First-principles data

formula & symmetry & system & functional & remark & result & observed \\
\hline
NbVTa2 & Fm-3m & - & DFT-PBEsol & - & room-temperature resistivity 18.7 μΩ cm & - \\
wurtzite ZnSe & P63mc & +1.8% shear strain between [11-20] and [1-100] & DFT-PBEsol & - & strain energy Es 0.614 meV/atom; shear stress component 0.492 GPa & - \\
Ag₂HgPbSTe₃ & Cm & - & DFT-PBEsol & - & lowest zone-center optical phonon frequency (negative if imaginary) 25.56 cm-1 & - \\
SrMg₂Ag₄ & I4/mmm & - & DFT-PBEsol & - & lowest zone-center optical phonon frequency (negative if imaginary) 66.81 cm-1; basal-plane ρe-ph at 300 K 10.01 μΩ cm; c-axis electron-phonon resistivity at 300 K 10.49 μΩ cm; λep 0.264; electron mean free path at 300 K 15.34 nm & - \\
BS & P3̄m1 & - & rev-vdW-DF2 & - & volume 13.9 Å^3/atom & - \\
TiNiGe & Pnma & - & HISS & - & volume 13.4 Å^3/atom & - \\
Si4GeSn3 & R3 & - & DFT-PBEsol & - & elastic stiffness coefficient c33 92.79 GPa; elastic stiffness coefficient c44 32.68 GPa; isotropic Poisson ratio (VRH) 0.205; Vickers hardness (empirical model) 4.768 GPa; longitudinal sound velocity vl (polycrystalline) 4.107 km/s; vt (polycrystal) 2.501 km/s & - \\
ScSbNi₂O₆ & R3 & - & SevenNet-l3i5 (machine-learned potential) & not the ground state; without LO-TO splitting & top zone-centre optical mode 666 cm-1 & highest zone-centre phonon = 723 cm⁻¹ (polycrystal, unpolarised Raman) \\